DFT results

InScN2 in No. 166, P = 2 GPa
functional: PET-MAD-S 1.6+D3(BJ) (machine-learned potential)
remark: without LO-TO splitting
highest-frequency Γ mode without LO–TO splitting: 625 1/cm

BiPrTe2Cl2 in No. 99, under uniaxial strain of +1% in the [110] direction
functional: PBE+D3(BJ)
mean atomic volume: 28 Å^3/atom

Al4As3Sb in No. 8, biaxial ε∥ = +3%, (010) plane
functional: LDA
calculated band gap: 0.7 eV

Cu5In3O4 in No. 12
functional: GGA-PBEsol
mean atomic volume: 16 Å^3/atom

CdHgSe2 in R3m, -1% biaxial strain in the (0001) plane
functional: GGA-PBEsol
E_strain: 1.638 meV per atom
mean in-plane normal stress in the tension-positive convention: -0.859 GPa

CdHgSTe in No. 160, P = 1 GPa
functional: RPBE
mean atomic volume: 32 Å^3/atom

hexagonal indium mononitride, -3.6% biaxial strain parallel to (11-20), zero out-of-plane strain
functional: MACE-MPA-0 (machine-learned potential)
remark: without LO-TO splitting
highest-frequency Γ mode without LO–TO splitting: 596 1/cm
measured: InN (F-43m): highest zone-centre phonon = 457 cm⁻¹ (film, Raman scattering)

Zr3HfN4 in No. 12, under uniaxial strain of -2.4% in the [100] direction
functional: GGA-PBEsol
mean density of states in a window of roughly ±0.4 eV centred on EF: 0.299 states/eV per atom
E_strain: 8.209 meV per atom
uniaxial tensile stress (negative in compression): -9.493 GPa